Q: What does PBE+D3(BJ) give for Mo2WS6 in Cm (+0.75% uniaxial strain along [010])?
A: The strain energy is 0.610 meV atom⁻¹ and the uniaxial tensile stress (negative in compression) is 1.625 GPa.

Q: What does DFT (PBEsol) give for BaPtSb in P-6m2?
A: The ρλ along the c-axis is 53.74 10⁻¹⁶ Ω m².

Q: What does DFT (PBEsol) give for a two-dimensional structure of ordered Hf0.5Zr0.5Se2 (+1.5% uniaxial strain along a shortest lattice vector)?
A: The lattice parameter along the a axis is 3.789 Å, the b-axis lattice constant is 6.422 Å, the average nearest-neighbour interatomic distance is 2.661 Å, the out-of-plane distance between the outermost atoms is 3.133 Å, the shortest Hf–X distance (X in the first shell) is 2.652 Å and the longest Hf bond length in the first coordination shell is 2.670 Å.

Q: What does DFT (PBE) give for layered hexagonal AlN in P63/mmc (+1.5% biaxial strain in the (10-10) plane)?
A: The volume is 10.1 Å3/atom.
As measured, unstrained AlN (P63mc) has a volume of 10.43 Å³/atom (diffraction).

Q: What does DFT (PBE) give for KLaHf2O6 in Pmm2?
A: The volume is 14.1 Å3/atom.

Q: What does PET-OMat-S (machine-learned potential) give for AlTi3HfN3 in P-6m2?
A: The volume is 12.1 Å3/atom.

Task: estimate the hybrid DFT (HSE06) result for ordered In0.5Ga0.5Se0.5Te0.5 in Ima2.
Answer: calculated lowest direct band-gap energy E_dir 0.930 eV

Q: What does PET-OMat-S (machine-learned potential) give for Al3NAs2 in I-4m2?
A: The ΔHf is -0.51 eV atom⁻¹.